Computed values

Formula, Space group, Case, Method, Remark, Result, experiment
Sb2Ga2AlN5, R3m, -, r²SCAN, -, crystallographic density Dx 5.446 g cm⁻³; average nearest-neighbor distance 1.984 Å; unit-cell edge length a 3.206 Å; cell parameter along the c axis 49.32 Å; mean Sb-site bond distance (CN = 4) 2.416 Å, -
CoFe3B2, Fmm2, -, HISS, -, calculated electronic band gap 0.00 eV, -
Zn2Cd2MgS5, Imm2, -, TM, doubtful: it includes the strain energy of another functional's geometry, ΔEf -0.83 eV per atom, -
Al5BN6, P31m, "+3% uniaxial strain along [0001], other dimensions held", GGA-PBEsol, -, "calculated direct gap Eg,dir 4.262 eV", -
Ni7Mn, Fm-3m, -1.5% biaxial strain in the (001) plane, r²SCAN, -, calculated electronic band gap 0.00 eV, -
tetragonal Fe2B, I4/mcm, at 16 GPa, HSE, without LO-TO splitting, top zone-centre optical mode 619 cm-1, -
WMo3Te8, Imm2, -, r2SCAN+rVV10, -, unit-cell edge length a 3.544 Å; lattice parameter b 28.34 Å; cell parameter along the c axis 6.134 Å; crystallographic density Dx 8.044 g cm⁻³; average nearest-neighbor distance 2.721 Å; min. Mo–1NN distance 2.721 Å, -
PtTiSTe3, Pm, -, HSE06+D3(BJ), -, bulk modulus K 47 GPa, -
CsK3RbF5, Cm, -, r²SCAN, -, "maximum zone-centre phonon frequency ω_max of the modelled cell 257.4 cm-1; E_mix (ref. CsRb4F5 and CsK4F5, both C2/m) 2.240 meV per atom", -
Tl2K2Se3S, Fmm2, -, LDA, -, "hole effective mass (harmonic mean over directions) 0.751 m_0; E_mix (ref. KTlSe2 and KTlS2, both I4/mcm) 4.022 meV per atom", -
L12 Pt3V, -, -1.5% uniaxial strain along [001], HISS, -, net spin moment 0.32 Bohr magnetons per atom, "unstrained Pt3V (Pm-3m): saturation moment per atom 0.025 μB (4.2 K, high-field magnetization to 150 kOe)"
Au2Nb5Hf, P-4m2, -, r2SCAN+rVV10, -, "density of states within about 0.4 eV of the Fermi energy 0.977 states/eV per atom; E_mix (ref. Nb3Au and Hf3Au, both Pm-3n) -16.48 meV per atom", -
IrPTe, P213, -, GGA-PBEsol, -, stiffness matrix element C44 88.97 GPa; VRH Poisson's ratio 0.245; longitudinal wave speed cL in a polycrystal 5.457 km/s; S-wave velocity of the polycrystalline material 3.171 km/s; θD from elastic constants 398.1 K, -
Rb3SbTe3, R3m, on the lattice of Cs3SbTe3, GGA-PBEsol, without LO-TO splitting, top zone-centre optical mode 161 cm-1, -
WReS3Se, P3m1, -, rVV10, -, density of states within about 0.2 eV of the Fermi energy 0.479 states/eV per atom, -
TaHf2C2N, I4mm, -, PET-OMAD-S (machine-learned potential), -, lowest optical phonon frequency at Γ (imaginary shown as negative) 121.9 cm-1, -
AlB2-type HfB2, -, -, GGA-PBEsol, -, atomic volume 9.7 Å3/atom, volume 9.90 Å³/atom (diffraction)
γ-InSe, R3m, +2.25% shear strain between [1-100] and [11-20], GW (G₀W₀@r2SCAN), -, "calculated direct gap Eg,dir 1.427 eV", "unstrained InSe (rhombohedral, R3m): smallest direct gap 1.35 eV"
CaK2Cl4, C2/m, -, HSE, -, bulk modulus K 17 GPa, -
As4Se3, R-3m, -, vdW-DF-cx, without LO-TO splitting, top zone-centre optical mode 267 cm-1, -
InNaO2, R-3m, -, PBEsol+D3, -, atomic volume 12.3 Å3/atom, -
KC2N2Br, C2/m, -, r²SCAN, -, calculated electronic band gap 5.81 eV, -
Ca2AlNbO6, I4/m, -, GGA-PBEsol, doubtful, electron band mass 1.38 m_0, -
Al4Co6NbTa, I4/mmm, -, r2SCAN+rVV10, -, density of states within about 0.4 eV of the Fermi energy 0.498 states/eV per atom, -
YCu3Ga2, Cmmm, -, PET-MAD-S 1.6 (machine-learned potential), -, shear modulus (VRH average) 62.27 GPa; Hill-averaged Young's modulus 156.1 GPa; VRH Poisson's ratio 0.253; longitudinal wave speed cL in a polycrystal 5.007 km/s; S-wave velocity of the polycrystalline material 2.879 km/s; θD from elastic constants 382.3 K, -
Ag4CaP2, Cmmm, -, vdW-DF-C09, -, atomic volume 18.0 Å3/atom, -
GaAlZn2Ag2Te6, P1, -, LDA, doubtful: the gap is so narrow that the bands may be inverted, electron band mass 0.07 m_0, -
Au2N2C2SO, Pm, +1% biaxial strain in the (001) plane, LDA, -, calculated electronic band gap 1.82 eV, -
SnAgLa, F-43m, -, PET-OMAD-S (machine-learned potential), -, shear modulus (VRH average) 16.36 GPa; Hill-averaged Young's modulus 45.34 GPa; stiffness matrix element C11 96.78 GPa; stiffness matrix element C12 50.65 GPa; stiffness matrix element C44 12.97 GPa; VRH Poisson's ratio 0.386, -
WTa2CN2, Pm, on the lattice of Ta2NbCN2, MS-PBEl, -, calculated electronic band gap 0.00 eV, -
half-Heusler RuZrTe, -, +0.8% uniaxial strain along [111], revTPSS, -, elastic strain energy 0.663 meV per atom; longitudinal stress in uniaxial tension (+) or compression (−) 1.317 GPa, -
B2CSe, I-42d, -, RPA@r2SCAN, -, ΔEf -0.03 eV per atom, -